Calculated properties

With PET-OMAD-S (machine-learned potential), we obtain for Ca2VN3 (space group C2/c) (+1.5% biaxial strain in the (001) plane) a strain-induced change in total energy of 3.558 meV/atom and an average in-plane stress (tensile positive) of 2.682 GPa.

Calculations on IrRu (space group P4/mmm) (on the lattice of IrMn) with TPSS yield a density of states within about 0.4 eV of the Fermi energy of 0.818 states/eV per atom.

With PET-MAD-S 1.6 (machine-learned potential), we obtain for rock-salt RbH (space group Fm-3m) (remark: without LO-TO splitting) an ω_max(Γ) of 442 cm⁻¹.

Calculations on SrZn2N2 (space group P-3m1) with GGA-PBE yield a V/N of 13.9 Å³/atom.

Calculations on WMo3S8 (space group Imm2) (+1.5% uniaxial strain along [100], other dimensions held) with GFN1-xTB (tight binding) yield a computed min. direct gap of 1.402 eV.

With rSCAN, we obtain for La2ScAlO6 (space group I4/m) a hole effective mass mh* harmonically averaged over directions of 1.001 mₑ.

Calculations on fcc Ni with GGA-PBEsol yield a density of states within about 0.2 eV of the Fermi energy of 1.648 states/eV per atom, a ⟨vF⟩ of 2.857 10⁵ m/s, a spin polarisation in the vicinity of the Fermi level of -79.51 % and a largest single-site spin moment (m_max) of 0.628 μ_B. As measured, it has an ordered moment of 0.62 μB (for Ni, neutron scattering).

With GGA-PBE, we obtain for CuScS2 (space group Pmn21) (on the lattice of CuGaS2) a ⟨dNN⟩ of 2.342 angstrom and a mean bond length between the Sc site and its 4 nearest neighbours of 2.547 angstrom.

With HSE06 hybrid DFT, we obtain for NaInW2O8 (space group P2) a computed min. direct gap of 4.511 eV.

Calculations on YAlN2 (space group P3m1) with GGA-PBEsol yield a hole effective mass mh* harmonically averaged over directions of 1.918 mₑ, a G_Hill of 42.49 GPa, an E_Hill of 115.6 GPa, a second-order elastic constant C11 of 199.9 GPa and a second-order elastic constant C12 of 92.66 GPa.

Calculations on half-Heusler YPdBi (space group F-43m) (+3% uniaxial strain along [110], other dimensions held) with PET-MAD-S 1.6 (machine-learned potential) yield a strain-induced change in total energy of 9.223 meV/atom and a uniaxial tensile stress (negative in compression) of 3.824 GPa.

With GGA-PBEsol, we obtain for Mn4N (space group Pm-3m) (remark: doubtful) a V/N of 10.0 Å³/atom. In the lab, it shows a volume of 11.57 Å³/atom (diffraction).

Calculations on RuCo2NiSi8 (space group Cm) (+1% uniaxial strain along [001]) with PET-OMat-S (machine-learned potential) yield a V/N of 13.4 Å³/atom.

With GGA-PBEsol, we obtain for LiMg2Mn3O8 (space group R3m) (-1.2% biaxial strain in the (0001) plane) a density of states within about 0.4 eV of the Fermi energy of 0.204 states/eV per atom, a largest single-site spin moment (m_max) of 2.481 μ_B, a strain-induced change in total energy of 3.164 meV/atom and an average in-plane stress (tensile positive) of -4.044 GPa.

Calculations on GdCo3B2 (space group P6/mmm) (+3% uniaxial strain along [0001]) with GGA-PBEsol yield a lattice parameter a of 4.926 angstrom, a c of 3.054 angstrom, a mass per unit volume of 9.203 g/cm³, a ⟨dNN⟩ of 2.213 angstrom, a shortest B–neighbor distance in the first coordination shell of 2.087 angstrom and a longest B bond length in the first coordination shell of 2.087 angstrom. In experiments on unstrained GdCo3B2 (P6/mmm), a = 5.059 Å (298 K).

Calculations on Ta4O5S5 (space group P-1) with SevenNet-0 (machine-learned potential) yield a G_Hill of 14.56 GPa, an E_Hill of 38.99 GPa, an isotropic Poisson ratio (VRH) of 0.339, a longitudinal wave speed cL in a polycrystal of 3.505 km/s, an isotropic aggregate VS of 1.729 km/s and a Debye temperature (elastic) of 201.8 K.

With GGA-PBEsol, we obtain for WSi2O6 (space group C222) (remark: without LO-TO splitting) an ω_max(Γ) of 1132 cm⁻¹.

Calculations on Ti2TaMoSe8 (space group Pmm2) with GGA-PBEsol yield a density of states within about 0.4 eV of the Fermi energy of 0.484 states/eV per atom.

Calculations on a sheet of Hg2ClBr3 with PBE+D3(BJ) (remark: doubtful: it relaxed to a cell whose proportions differ from the given one's by over 8%) yield a conduction band minimum below the vacuum level of 4.41 eV.

With GGA-PBE, we obtain for Sr2HfGeO6 (space group Fm-3m) (remark: without LO-TO splitting) an ω_max(Γ) of 819 cm⁻¹.

Calculations on PtOS (space group P4/nmm) with GGA-PBEsol yield a density of states within about 0.2 eV of the Fermi energy of 0.511 states/eV per atom.

Calculations on InGaSeTe (space group P-6m2) (-0.5% biaxial strain in the (0001) plane) with PBE+D3(BJ) (remark: without LO-TO splitting) yield an ω_max(Γ) of 279 cm⁻¹.

Calculations on TiWC2 (space group R-3m) (on the lattice of ZrWC2) with MACE-MPA-0 (machine-learned potential) yield a min. optical phonon freq. at Γ (imag. as negative) of -95.08 cm⁻¹.

With PW91, we obtain for SnSi2O6 (space group C222) a V/N of 16.6 Å³/atom.

Calculations on IrCuAl (space group P3m1) (at 9 GPa) with GGA-PBEsol yield a min. optical phonon freq. at Γ (imag. as negative) of 105.2 cm⁻¹.

Calculations on HfZr3O8 (space group P-4m2) with PET-OMat-S (machine-learned potential) yield a V/N of 11.5 Å³/atom.

With HSE06@PBE, we obtain for In3GaP4 (space group P3m1) (+2% uniaxial strain along [1-100]) a computed min. direct gap of 0.961 eV. In the lab, In0.75Ga0.25P (P63mc) shows a band gap of 1.6 eV (nanostructure, 10 K, photoluminescence assigned to band-to-band emission).

Calculations on HgGeO3 (space group R32) (-3% biaxial strain in the (0001) plane) with PBE+D3(BJ) (remark: doubtful) yield a density of states within about 0.2 eV of the Fermi energy of 0.033 states/eV per atom.

Calculations on Ga2TeSe (space group P-6m2) with PBE+D3(BJ) yield a lattice parameter a of 3.937 angstrom, a c of 16.21 angstrom, a mass per unit volume of 5.279 g/cm³, a ⟨dNN⟩ of 2.512 angstrom, a shortest Te–neighbor distance in the first coordination shell of 2.638 angstrom and a longest Te bond length in the first coordination shell of 2.638 angstrom.

With PET-OMat-S (machine-learned potential), we obtain for Sn3SSeTe (space group P3m1) (remark: without LO-TO splitting) an ω_max(Γ) of 182 cm⁻¹.

With GGA-PBE, we obtain for CoMnNiS4 (space group Imma) a density of states within about 0.4 eV of the Fermi energy of 0.537 states/eV per atom, a spin polarisation in the vicinity of the Fermi level of -5.24 % and a largest single-site spin moment (m_max) of 2.707 μ_B.

Calculations on a 2D sheet of WMoTe4 with WC yield a computed min. direct gap of 1.079 eV.